Computed values

bismuth tellurochloride (BiTeCl) in P63mc
functional: r²SCAN+rVV10
linear pressure coefficient of E_g: -90.2 meV/GPa
computed V(dE_g/dV): 1.96 eV
computed direct band gap deformation potential ∂E_g,dir/∂ln V: 2.47 eV
inverse volume compressibility: 21.7 GPa
expt.: bulk modulus = 29 GPa (hexagonal layered low-pressure phase, high-pressure powder XRD)

C14H10O2 in P-1
functional: r²SCAN+rVV10
linear pressure coefficient of E_g: -89.7 meV/GPa
computed V(dE_g/dV): 1.03 eV
computed direct band gap deformation potential ∂E_g,dir/∂ln V: 1.03 eV
inverse volume compressibility: 11.5 GPa

Na2OsO5 in Cc
functional: r²SCAN
linear pressure coefficient of E_g: 11.5 meV/GPa
computed V(dE_g/dV): -0.35 eV
computed direct band gap deformation potential ∂E_g,dir/∂ln V: -0.11 eV
inverse volume compressibility: 30.3 GPa

BaSrTiO4 in I4mm
functional: r²SCAN
linear pressure coefficient of E_g: 6.4 meV/GPa
computed V(dE_g/dV): -0.78 eV
computed direct band gap deformation potential ∂E_g,dir/∂ln V: -0.83 eV
inverse volume compressibility: 122 GPa